Simulation summary

At the DFT (PBEsol) level, layered perovskite K₂ZnF₄ (remark: without LO-TO splitting) shows a highest optical phonon frequency at Γ of 423 cm^-1. At the r²SCAN+D3(BJ) level, ordered Ba₀.₅Sr₀.₅SO₄ (R3̄, rhombohedral) (constrained to the BaSrSe₂O₈ lattice) (remark: without LO-TO splitting) shows a highest optical phonon frequency at Γ of 1158 cm^-1. At the HSE06 hybrid DFT level, ordered YCo₂Al₀.₅Ga₁.₅ (Amm2, orthorhombic) (remark: without LO-TO splitting) shows a highest optical phonon frequency at Γ of 385 cm^-1. At the DFT (PBEsol) level, Cs2 Na1 Nb1 Se4 (I4̄2m, tetragonal) (remark: without LO-TO splitting) shows a highest optical phonon frequency at Γ of 310 cm^-1. At the PET-MAD-S 1.6 (machine-learned potential) level, Al4 Ba1 Zn3 (P4/mmm, tetragonal) (remark: without LO-TO splitting) shows a highest optical phonon frequency at Γ of 280 cm^-1. According to Hartree-Fock, Ni2 O4 Si1 (Fd3̄m, cubic) (remark: without LO-TO splitting) has a highest optical phonon frequency at Γ of 907 cm^-1. In the lab, it shows a highest zone-centre phonon of 848 cm⁻¹ (Raman). According to r2SCAN meta-GGA, ordered Ga₀.₂₅Al₀.₇₅N (P3m1, trigonal) (remark: without LO-TO splitting) has a highest optical phonon frequency at Γ of 835 cm^-1. According to DFT (PBEsol), Nb4SiGeC2 (P-6m2) (remark: without LO-TO splitting) has a highest optical phonon frequency at Γ of 626 cm^-1. According to DFT (PBEsol), α′-Ga₂S₃ (Cc, monoclinic) (at 8 gigapascals) (remark: without LO-TO splitting) has a highest optical phonon frequency at Γ of 421 cm^-1. In experiments on Ga2S3 (Cc) at ambient pressure, the highest zone-centre phonon is 407 cm⁻¹ (powder, Raman scattering). According to r2SCAN meta-GGA, As1 Bi1 Ca1 O6 (P312, trigonal) ((112̄0) plane strained biaxially by +1%) (remark: without LO-TO splitting) has a highest optical phonon frequency at Γ of 657 cm^-1. At the HSE06 hybrid DFT level, Ga1 O1 P1 Zn1 (Pca2₁, orthorhombic) (remark: without LO-TO splitting) shows a highest optical phonon frequency at Γ of 503 cm^-1. According to DFT (PBEsol), cubic MgO₂ (remark: without LO-TO splitting) has a highest optical phonon frequency at Γ of 904 cm^-1. According to PET-OMat-S (machine-learned potential), Co1 Ge1 Ti1 (P6̄2m, hexagonal) ((0001) plane strained biaxially by +1.2%) (remark: without LO-TO splitting) has a highest optical phonon frequency at Γ of 296 cm^-1. At the DFT-LDA level, H1 W1 (P6₃/mmc, hexagonal) ((0001) plane strained biaxially by -3%) (remark: without LO-TO splitting) shows a highest optical phonon frequency at Γ of 1128 cm^-1. At the HSE06+D3(BJ) level, ordered InSe₀.₇₅S₀.₂₅ (R3m, rhombohedral) (at 2 gigapascals) (remark: without LO-TO splitting) shows a highest optical phonon frequency at Γ of 288 cm^-1. At the r2SCAN meta-GGA level, Ir3 Li3 Si2 Sn1 Ti3 (Imm2, orthorhombic) ((100) plane strained biaxially by +1.5%) (remark: without LO-TO splitting) shows a highest optical phonon frequency at Γ of 479 cm^-1.